First-principles data

## tetragonal Tl2NaLaF6 (I4/m)
DFT (LDA) results
remark: doubtful
hole mass (harmonic mean over directions): 2.409 m_e

## ZrSnSe2S2 (P-4), at 1.5 GPa
HSE06@PBE results
computed band gap: 2.0 eV

## BaMgAgGa (R3m), +3.6% uniaxial strain along [0001]
DFT (PBEsol) results
remark: doubtful
energy relative to the unstrained cell: 4.889 meV/atom

## 3R-silver indium oxide, -1% biaxial strain in the (11-20) plane
hybrid DFT (HSE06) results
lattice constant a: 3.283 Å
lattice constant c: 18.71 Å
density: 7.198 g/cm³
mean distance to the nearest neighbour: 2.090 Å
shortest distance from In to its first shell of neighbours: 2.165 Å
longest distance from In to its first shell of neighbours: 2.182 Å
experiment: unstrained AgInO2 (3-layer polytype, R-3m): a = 3.276, c = 18.875 Å (powder X-ray diffraction)

## CsIrF6 (R-3m)
SCAN results
remark: doubtful: the average over energy may be far from the value at the Fermi level itself, and can even change the other way
density of states within about 0.2 eV of the Fermi level: 0.652 states/eV per atom

## TaWSi2 (R-3m)
rVV10 results
remark: doubtful: it includes the strain energy of another functional's geometry
formation energy: 0.4 eV per atom

## rhombohedral LiIrPb2O6 (R3)
HISS results
volume: 12 Å³ per atom

## tetragonal B5PAs2Sb2 (I-4m2)
WC results
hole mass (harmonic mean over directions): 0.233 m_e